Computed values

cubic Rb₂MnGeCl₆ (Fm3̄m, no. 225), transition: Néel by PBE force theorem, Monte Carlo → Néel temperature by the force theorem 37 K
rhombohedral rubidium magnesium phosphate (R3̄, no. 148) by r²SCAN+rVV10 → magnetic moment 0.00 μB/atom
POCl3 (Pnma) by r²SCAN+D4 → volume 24.2 Å³/atom
triclinic Li₂MnF₄ (P1, no. 1) by r2SCAN (remark: the magnetic order is undecided) → magnetic moment 0.36 μB/atom
tetragonal La₂Mn₂O₂S₃ (I4̄m2, no. 119), transition: Néel by r²SCAN fit to orders, Monte Carlo → Néel temperature by the fit to orders 177 K
rhombohedral tantalum ditelluride (R3̄m, no. 166) by r²SCAN+D3 → density 8.87 g/cm³, energy above competing phases 39 meV/atom, states at Fermi level 0.60 per eV per atom [measured: TaTe2 (monoclinic, C2/m): density = 9.4 g/cm³ (298 K)]
tetragonal Rb₂PtI₂Cl₄ (I4/mmm, no. 139) by r²SCAN+rVV10 → formation energy -1.32 eV/atom
monoclinic ordered Be₃As₁.₅P₀.₅ (C2, no. 5) by r2SCAN → density 3.59 g/cm³, cohesive energy 3.69 eV/atom
tetragonal CaZnSe₂ (I4̄2d, no. 122) by HSEsol → theoretical least direct gap 2.59 eV, density 4.36 g/cm³, energy above competing phases 190 meV/atom
orthorhombic MgMnS₂ (Imm2, no. 44) by r²SCAN+rVV10 → formation energy -1.37 eV/atom
orthorhombic BaCdO₂ (Pnma, no. 62) by r2SCAN → volume 16.9 Å³/atom [measured: volume = 16.86 Å³/atom (diffraction)]
rhombohedral CaCu₂S₂ (R3m, no. 160) by HSE06 → formation energy -1.00 eV/atom